First-principles data

r2SCAN + spin-orbit coupling predicts that Sc2S3 (#62) has a r2SCAN gap with the coupling of 1.72 eV. When Sc2S3 (Fddd) is measured, the optical gap is 2.53 eV (at an unstated temperature, by diffuse reflectance, on a powder).
DFT-r2SCAN gives RhRu5Sc6 (#71) a mean interband ε2 from 800 to 2500 nm of 9.6.
DFT-r2SCAN predicts that Pt4YLa2Ge3 (#115) has a resistivity times mean free path along worst axis of 21.1 ×10⁻¹⁶ Ω m².
r2SCAN+U gives V2ZrScO6 (#1) an energy above hull of 38 meV/atom and a density of 4.89 g/cm³.
DFT-r2SCAN predicts that Mn5S6 (#163) has a formation energy of -0.98 eV/atom.
r2SCAN+rVV10 predicts that PuC10O2N2H10Cl4 (#2) has an elastic constant (C45) of 1.7 GPa, an elastic constant (C46) of 6.4 GPa and an elastic constant (C56) of 0.4 GPa.
DFT-r2SCAN gives Ga3Pt12Si (#123) a calculated band gap with spin-orbit coupling of 0.00 eV.
DFT-r2SCAN gives Ti6VSn (Amm2) a formation energy of -0.11 eV/atom.
DFT-HSE06 gives WLiFrO4 (#82) a calculated band gap of 5.92 eV.
DFT-r2SCAN gives Mn3Co (Immm) an elastic constant (C44) of 33.3 GPa, an elastic constant (C55) of 128 GPa and an elastic constant (C66) of 121 GPa.
r2SCAN+rVV10 predicts that AgTe2Se4 (#2) has a states at the Fermi level per eV per atom of its element (Ag 4d) of 0.14, a states at the Fermi level per eV per atom of its element (Te 5s) of 0.025, a states at the Fermi level per eV per atom of its element (Te 5p) of 0.49 and a states at the Fermi level per eV per atom of its element (Se 4p) of 0.32.
r2SCAN+rVV10 predicts that InGdSe2 (#166) has a distance to the next valence band of its spin of 1.51 eV.